First-principles data

formula	space group	method	cell volume per atom [Å^3/atom]	experimental value
CuInTe2 (copper indium ditelluride)	R3m	r2SCAN meta-GGA	30.3	CuInTe2 (I-42d): volume 29.33 Å³/atom (diffraction)